Calculated properties

CoRu7 (Fm-3m)
functional: LDA
mean density of states in a window of roughly ±0.2 eV centred on E_F: 1.055 states/eV per atom

Sn3Zn2Te5 (R-3m), at 2 GPa
functional: GGA-PBEsol
mean density of states in a window of roughly ±0.2 eV centred on E_F: 0.201 states/eV per atom

AsMo3 (Pm-3n)
functional: r²SCAN
remark: doubtful
mean density of states in a window of roughly ±0.2 eV centred on E_F: 0.520 states/eV per atom

BiHgLi (Cmcm)
functional: LDA
mean density of states in a window of roughly ±0.2 eV centred on E_F: 0.392 states/eV per atom

Pt4CuZn3 (I4/mmm), +3% biaxial strain in the (110) plane
functional: r²SCAN
mean density of states in a window of roughly ±0.2 eV centred on E_F: 0.276 states/eV per atom
E_strained − E_unstrained: 24.41 meV/atom
mean biaxial stress (tension positive): 8.955 GPa

TaNi7 (P-6m2)
functional: LDA (VWN)
mean density of states in a window of roughly ±0.2 eV centred on E_F: 1.361 states/eV per atom

L10 CoPt, [100]–[001] shear strain: +1.12%
functional: GGA-PBEsol
mean density of states in a window of roughly ±0.2 eV centred on E_F: 1.099 states/eV per atom
Fermi velocity averaged over the Fermi surface: 3.845 10⁵ m/s
electron spin polarization in an energy window around E_F: -62.03 %
maximum site-projected spin moment: 1.800 Bohr magnetons
E_strained − E_unstrained: 0.752 meV/atom
shearing stress (τ): 1.688 GPa
measured: CoPt (P4/mmm): ordered moment = 1.7 μB (for Co, on a powder)

CMo3N3Nb (Amm2), same cell size and shape as Zr3NbCN3
functional: GGA-PBEsol
mean density of states in a window of roughly ±0.2 eV centred on E_F: 0.683 states/eV per atom

Pd8Rh (I4/mmm), under biaxial strain of +2.25% in the (001) plane, other dimensions fixed
functional: r²SCAN
mean density of states in a window of roughly ±0.2 eV centred on E_F: 2.214 states/eV per atom
mean biaxial stress (tension positive): 7.963 GPa

Cu2FeGa (P4/mmm)
functional: MS-PBEl
mean density of states in a window of roughly ±0.2 eV centred on E_F: 0.495 states/eV per atom
Fermi velocity averaged over the Fermi surface: 4.073 10⁵ m/s
electron spin polarization in an energy window around E_F: -26.32 %
maximum site-projected spin moment: 1.911 Bohr magnetons

CePtSi (P63/mmc), same cell size and shape as CeNiSi
functional: GGA-PBEsol
mean density of states in a window of roughly ±0.2 eV centred on E_F: 1.045 states/eV per atom
Voigt–Reuss–Hill shear modulus: 55.28 GPa
E_VRH: 151.3 GPa
C11: 334.6 GPa
C12: 223.2 GPa
C13: 147.7 GPa

AuMgY2 (Fm-3m), +1% biaxial strain parallel to (111)
functional: SCAN
mean density of states in a window of roughly ±0.2 eV centred on E_F: 0.693 states/eV per atom
Fermi velocity averaged over the Fermi surface: 4.135 10⁵ m/s

TaNbNi (P4/nmm)
functional: r²SCAN
mean density of states in a window of roughly ±0.2 eV centred on E_F: 0.842 states/eV per atom

Ag2Al (Cmmm)
functional: GGA-PBEsol
mean density of states in a window of roughly ±0.2 eV centred on E_F: 0.260 states/eV per atom

Nb6Ta (I4/mmm)
functional: r²SCAN
mean density of states in a window of roughly ±0.2 eV centred on E_F: 1.473 states/eV per atom
Voigt–Reuss–Hill shear modulus: 30.97 GPa
E_VRH: 87.83 GPa
C11: 256.6 GPa
C12: 138.3 GPa
C13: 140.0 GPa

Ta7In (Cmmm), at 9 GPa
functional: LAK
mean density of states in a window of roughly ±0.2 eV centred on E_F: 0.717 states/eV per atom

Ge2HfIr2Ni (P-4m2)
functional: r²SCAN
mean density of states in a window of roughly ±0.2 eV centred on E_F: 0.675 states/eV per atom

Al2Ti2W (C2/m), -1.2% biaxial strain parallel to (001)
functional: rMS-RPBEl
mean density of states in a window of roughly ±0.2 eV centred on E_F: 0.653 states/eV per atom

W2Pt3 (P3m1), at 12 GPa
functional: LDA
mean density of states in a window of roughly ±0.2 eV centred on E_F: 0.778 states/eV per atom

SSnU (P4/nmm)
functional: GGA-PBEsol
mean density of states in a window of roughly ±0.2 eV centred on E_F: 1.919 states/eV per atom
electron spin polarization in an energy window around E_F: 79.56 %
Voigt–Reuss–Hill shear modulus: 57.48 GPa
E_VRH: 142.8 GPa
C11: 169.9 GPa
C12: 120.9 GPa

TaW3 (Immm), under biaxial strain of +3% in the (100) plane, other dimensions fixed
functional: r²SCAN
mean density of states in a window of roughly ±0.2 eV centred on E_F: 0.389 states/eV per atom
Fermi velocity averaged over the Fermi surface: 7.052 10⁵ m/s
E_strained − E_unstrained: 57.61 meV/atom
mean biaxial stress (tension positive): 17.61 GPa

TaRe2Ga (P4/mmm)
functional: v2-sregTM
mean density of states in a window of roughly ±0.2 eV centred on E_F: 0.781 states/eV per atom
Fermi velocity averaged over the Fermi surface: 4.458 10⁵ m/s

AgBiIn2Ni3 (Cm)
functional: optPBE-vdW
mean density of states in a window of roughly ±0.2 eV centred on E_F: 0.594 states/eV per atom

TiNiPtAl (F-43m)
functional: GGA-PBEsol
mean density of states in a window of roughly ±0.2 eV centred on E_F: 0.840 states/eV per atom
Fermi velocity averaged over the Fermi surface: 2.883 10⁵ m/s

Cu2SbSn (P-6m2)
functional: r²SCAN
mean density of states in a window of roughly ±0.2 eV centred on E_F: 0.367 states/eV per atom

FeNiPt2 (P4/mmm), under biaxial strain of +1.5% in the (001) plane, other dimensions fixed
functional: r2SCAN+SOC
mean density of states in a window of roughly ±0.2 eV centred on E_F: 0.620 states/eV per atom
maximum site-projected spin moment: 3.459 Bohr magnetons
max. abs. orbital moment on a single atom: 0.076 Bohr magnetons

AuPTe (Cm), +2.4% uniaxial strain along [010], other dimensions held
functional: HSE
mean density of states in a window of roughly ±0.2 eV centred on E_F: 0.210 states/eV per atom

B2 RuTi (Pm-3m)
functional: AM05
mean density of states in a window of roughly ±0.2 eV centred on E_F: 0.253 states/eV per atom
Fermi velocity averaged over the Fermi surface: 7.376 10⁵ m/s

NpP2 (P4/nmm)
functional: GGA-PBEsol
mean density of states in a window of roughly ±0.2 eV centred on E_F: 1.905 states/eV per atom
electron spin polarization in an energy window around E_F: 78.29 %
maximum site-projected spin moment: 2.427 Bohr magnetons

Y3Ge7 (Cmmm), +2.4% biaxial strain in the (001) plane
functional: r²SCAN
mean density of states in a window of roughly ±0.2 eV centred on E_F: 0.359 states/eV per atom
E_strained − E_unstrained: 9.352 meV/atom
mean biaxial stress (tension positive): 2.839 GPa

TiO (P-62m)
functional: vdW-DF3-opt1
remark: doubtful: the average over energy may be far from the value at the Fermi level itself, and can even change the other way
mean density of states in a window of roughly ±0.2 eV centred on E_F: 0.157 states/eV per atom

CuPtSr2 (P63/mmc), +3% biaxial strain parallel to (0001)
functional: GGA-PBEsol
mean density of states in a window of roughly ±0.2 eV centred on E_F: 0.665 states/eV per atom
E_strained − E_unstrained: 17.03 meV/atom
mean biaxial stress (tension positive): 2.755 GPa